Calculated properties

| crystal | space group | case | method | remark | result | expt. |
|---|---|---|---|---|---|---|
| Hg2Cd2SeTe3 | Pm | Mn_Cd (next to 1 Se and 3 Te), substituted fraction x = 1/8 | HSE06 | - | computed largest eigenvalue gap in the neighborhood of the Fermi level 0.250 eV; computed HOMO-LUMO energy gap ΔE_HL 0.250 eV; net spin magnetisation per cell 5 Bohr magnetons; maximum site-projected spin moment 4.528 Bohr magnetons | - |
| HfSn3S4Se4 | P3m1 | - | OFR2 | - | computed largest eigenvalue gap in the neighborhood of the Fermi level 0.755 eV; computed HOMO-LUMO energy gap ΔE_HL 0.755 eV | - |
| lithium triniobate (LiNb3O8) | Cmcm | - | HSE06 | - | computed largest eigenvalue gap in the neighborhood of the Fermi level 4.221 eV; computed HOMO-LUMO energy gap ΔE_HL 4.221 eV | LiNb3O8 (P21/c): band gap = 3.76 eV (powder, diffuse reflectance) |
| Mg2Cd5ZnS8 | Cm | neutral S vacancy (site 6 of 8), 32-atom cell | N12 | - | computed largest eigenvalue gap in the neighborhood of the Fermi level 1.787 eV; computed HOMO-LUMO energy gap ΔE_HL 1.787 eV | - |
| cadmium indate (CdIn2O4) | I4_1/amd | Tl_Cd, substituted fraction x = 1/4 | HSE06 | - | computed largest eigenvalue gap in the neighborhood of the Fermi level 1.413 eV; computed HOMO-LUMO energy gap ΔE_HL 0.000 eV | - |
| calcium orthostannate (Ca2SnO4) | Pbam | Mn_Ca, substituted fraction x = 1/8 | LDA+U | - | computed largest eigenvalue gap in the neighborhood of the Fermi level 1.672 eV; computed HOMO-LUMO energy gap ΔE_HL 1.672 eV | undoped Ca2SnO4 (Pbam): band gap = 5.05 eV |
| Zn6S3Se2Te | Cm | Sb_S (site 2 of 3), substituted fraction x = 1/9 | HSE06 | - | computed largest eigenvalue gap in the neighborhood of the Fermi level 1.264 eV; computed HOMO-LUMO energy gap ΔE_HL 0.120 eV; net spin magnetisation per cell 1 Bohr magnetons; maximum site-projected spin moment 0.266 Bohr magnetons | - |
| CoRb2I4 | P2_1/m | neutral Co_i, 28-atom supercell | CAM-B3LYP | doubtful | computed largest eigenvalue gap in the neighborhood of the Fermi level 3.839 eV | - |
| MnTlAsI6 | P312 | neutral V_I, 27-atom supercell | PBE0 | - | computed largest eigenvalue gap in the neighborhood of the Fermi level 2.284 eV; computed HOMO-LUMO energy gap ΔE_HL 2.284 eV; net spin magnetisation per cell 16 Bohr magnetons; maximum site-projected spin moment 4.542 Bohr magnetons | - |
| Cd3K3OCl8 | P1 | two dopants in close proximity | HSE06 | doubtful | computed largest eigenvalue gap in the neighborhood of the Fermi level 2.065 eV | - |
| FeLa2LiO6 | R-3 | Ge_Fe, substituted fraction x = 1/4 | N12 | not the ground state | computed largest eigenvalue gap in the neighborhood of the Fermi level 0.461 eV; computed HOMO-LUMO energy gap ΔE_HL 0.000 eV | - |
| h-tungsten trioxide | P6_3/mcm | - | PBE0 | - | computed largest eigenvalue gap in the neighborhood of the Fermi level 3.216 eV; computed HOMO-LUMO energy gap ΔE_HL 3.216 eV | WO3 (phase not stated): band gap = 2.7 eV (indirect, approximate) |
| SnPb4Se2Te3 | Cm | - | r2SCAN | - | computed largest eigenvalue gap in the neighborhood of the Fermi level 0.774 eV; computed HOMO-LUMO energy gap ΔE_HL 0.774 eV | - |
| silver phosphate (Ag3PO4) | P-1 | Pb_Ag (4-fold site), substituted fraction x = 1/12 | LDA | - | computed largest eigenvalue gap in the neighborhood of the Fermi level 0.208 eV; computed HOMO-LUMO energy gap ΔE_HL 0.000 eV | - |
| magnesium cyanamide (MgCN2) | R-3m | Pb_Mg, doped with 25% lead | rev-vdW-DF2 | - | computed largest eigenvalue gap in the neighborhood of the Fermi level 2.317 eV; computed HOMO-LUMO energy gap ΔE_HL 2.317 eV | - |
| hexagonal gallium(II) sulfide | - | Hf_Ga, substituted fraction x = 1/16 | LDA | - | computed largest eigenvalue gap in the neighborhood of the Fermi level 1.100 eV; computed HOMO-LUMO energy gap ΔE_HL 0.000 eV | undoped GaS (P63/mmc): band gap = 2.5 eV |